Simulation summary

Ta2NbO8 (space group No. 3) by r²SCAN => magnetization M 0.00 Bohr magnetons per atom
Ta3Sb4 (space group No. 176) by r2SCAN+rVV10 => magnetization M 0.00 Bohr magnetons per atom
Na2Cd12S15 (space group No. 1) by r2SCAN+rVV10 => magnetization M 0.00 Bohr magnetons per atom
Sr2MnN3 (space group Cmcm) by r²SCAN => magnetization M 0.00 Bohr magnetons per atom
Mn3Ir8PtB4 (space group R3m) by r²SCAN => magnetization M 0.00 Bohr magnetons per atom
Ca3RhBi3 (space group No. 31) by r2SCAN+rVV10 => magnetization M 0.00 Bohr magnetons per atom
MgSi2C2O (space group No. 160) by r²SCAN => magnetization M 0.00 Bohr magnetons per atom
MnCoB2 (space group No. 38) by r²SCAN => magnetization M 0.88 Bohr magnetons per atom; vs experiment: Co0.5Mn0.5B (alloy, Pnma): saturation moment per atom = 0.4245 μB (VSM)
CrC3O6 (space group No. 2) by r2SCAN+U+rVV10 (remark: the magnetic order is undecided) => magnetization M 0.00 Bohr magnetons per atom
Ruddlesden–Popper Sr3V2O7 by HSE => magnetization M 0.00 Bohr magnetons per atom
NbCo2CdP3 (space group No. 129) by r2SCAN+rVV10 (remark: the magnetic order is undecided) => magnetization M 0.11 Bohr magnetons per atom
Bi2RuO5 (space group No. 2) by r2SCAN+rVV10 => magnetization M 0.00 Bohr magnetons per atom